Calculated properties

C4SiSn3 (space group P-43m), under biaxial strain of -1.2% in the (001) plane by HSE06 => calculated E_g^dir 2.382 eV
In8SSe6Te (space group R3m), under biaxial strain of -3% in the (0001) plane, other dimensions fixed by HSE06@PBE => calculated E_g^dir 1.365 eV
Hf3Zr2O10 (space group R-3m), at 16 GPa by PBE => calculated E_g^dir 3.864 eV
MgO4Zn3 (space group I-42m) by PBE+D3 => calculated E_g^dir 1.356 eV [experiment: Mg0.25Zn0.75O (alloy, wurtzite, P63mc): band gap = 3.8 eV (film, 300 K, optical absorption)]
AlAs7In6 (space group Cm), under uniaxial strain of +0.8% in the [100] direction by r2SCAN+D3(BJ) => calculated E_g^dir 0.338 eV
Y2ScInN4 (space group Cm), -2.25% uniaxial strain along [100] by PBEsol => calculated E_g^dir 1.379 eV
AlGaO8Sc2Si (space group Cm) by PBE0 => calculated E_g^dir 6.425 eV
Pb4S2SeTe (space group P3m1) by HSE06 => calculated E_g^dir 1.607 eV
MoSe4W (space group P-6m2) by HSEsol => calculated E_g^dir 1.701 eV [experiment: MoSe4W (alloy, P63/mmc): smallest direct gap = 1.56 eV (optical absorption at room temperature)]
Ge2SnTe3 (space group Immm) by HSE06 => calculated E_g^dir 0.179 eV
Mo4S5Se3 (space group P3m1) by PBE+D3(BJ) => calculated E_g^dir 0.655 eV
yttrium monoaluminate (YAlO3) (space group R32), under uniaxial strain of -3% in the [0001] direction by GW (G0W0@PBE) => calculated E_g^dir 5.885 eV
Br2Cl6TaY (space group P1), under uniaxial strain of -0.5% in the [001] direction by HSE06@PBE => calculated E_g^dir 3.095 eV
Na3OBr (space group Pm-3m) by PBE+D3 => calculated E_g^dir 1.941 eV
NbO10Ta3 (space group Pmm2), under uniaxial strain of +1.5% in the [001] direction by r²SCAN => calculated E_g^dir 2.960 eV
silver hydrogen difluoride (AgHF2) (space group R-3m) by HSE06@PBE => calculated E_g^dir 3.527 eV
6H-SiC (space group P63mc), +3% uniaxial strain along [0001] by PBEsol => calculated E_g^dir 2.962 eV [experiment: unstrained SiC (3C, F-43m): smallest direct gap = 6.0 eV (298 K)]
GeN4Si2 (space group Pm), applied [001]–[010] shear of +3.38% by HSE06@PBE => calculated E_g^dir 5.284 eV
Pb2ScNbO6 (space group P4/mmm) by AM05 => calculated E_g^dir 1.371 eV [experiment: Pb2ScNbO6 (alloy, Pm-3m): band gap = 3.2 eV (optical absorption edge)]
copper monobromide (CuBr) (space group Pa-3), under 4 GPa pressure by GFN1-xTB (tight binding) => calculated E_g^dir 0.960 eV [experiment: CuBr (cubic, F-43m) at ambient pressure: band gap = 2.94 eV (300 K, direct)]
calcium carbonate (CaCO3) (space group Ama2) by LDA => calculated E_g^dir 4.849 eV
WSe2, sheet by HSEsol => calculated E_g^dir 2.055 eV
Al2GaN3 (space group P-3m1), under biaxial strain of +3.6% in the (10-10) plane, other dimensions fixed by HSE06@PBE => calculated E_g^dir 4.482 eV [experiment: Al2GaN3 (alloy, P63mc): band gap = 4.87 eV (film, optical transmittance and reflectance)]
O8Rb3Ta (space group I-42m) by r²SCAN => calculated E_g^dir 3.963 eV